First-principles data

## MoNbAlC (No. 187)
LDA results
density of states within about 0.2 eV of the Fermi energy: 0.413 states/eV per atom

## Sr2ZnN2 (No. 139), (001) biaxial strain, ε = +1.5%
PBEsol results
lattice parameter a: 3.884 Å
unit-cell edge length c: 12.64 Å
volumetric mass density: 4.680 g/cm3
mean nearest-neighbour (NN) spacing: 2.091 Å
shortest Sr–neighbor distance in the first coordination shell: 2.494 Å
longest Sr bond length in the first coordination shell: 2.752 Å
experiment: unstrained Sr2ZnN2 (I4/mmm): a = 3.857, c = 12.935 Å (diffraction)

## CuAu-ordered In0.5Ga0.5P, (001) plane strained biaxially by +2%, remaining dimensions unchanged
GFN1-xTB (tight binding) results
elastic strain energy: 9.008 meV per atom
average of the two in-plane principal stresses (tension taken as positive): 2.867 GPa

## CuRu3 (P-6m2)
LDA results
density of states within about 0.2 eV of the Fermi energy: 0.694 states/eV per atom
mean Fermi speed: 5.314 10⁵ m/s

## W
PBE results
density of states within about 0.4 eV of the Fermi energy: 0.476 states/eV per atom

## RhTe (P63/mmc)
PBE results
heat of formation: -0.3 eV per atom

## B3 BeSe, under uniaxial strain of +0.75% in the [111] direction
PBEsol results
lowest Γ-point phonon frequency excluding acoustic modes (imaginary reported as negative): 501.4 cm^-1
orientation-averaged phonon thermal conductivity at room temperature: 107.4 W/(m·K)
phonon thermal conductivity κ_ph in the plane normal to c at room temperature: 107.7 W/(m·K)
phonon thermal conductivity along the c-axis at room temperature: 106.8 W/(m·K)
average lattice thermal conductivity of the isotopically pure crystal at room temperature: 260.6 W/(m·K)

## TaW2 (No. 139)
PBEsol results
bulk elastic modulus: 283 GPa

## LiF, under uniaxial strain of +1% in the [001] direction
r2SCAN results
volume: 8 Å³ per atom
experiment: unstrained LiF (Fm-3m): volume = 8.17 Å³/atom (diffraction)

## Ga2AlAs3 (I-4m2)
PBEsol results
m_h* (harmonic average over directions): 0.125 m₀
Voigt–Reuss–Hill shear modulus: 41.82 GPa
Hill-averaged Young's modulus: 104.7 GPa
Poisson's ratio (Hill): 0.251
hardness (Vickers, empirical estimate): 6.315 GPa

## VTaN2 (No. 44), in the VWN2 lattice
PBE results
remark: doubtful
density of states within about 0.2 eV of the Fermi energy: 0.088 states/eV per atom

## cubic BaF2 (No. 225)
PBEsol results
volume: 20 Å³ per atom
experiment: volume = 19.86 Å³/atom (diffraction)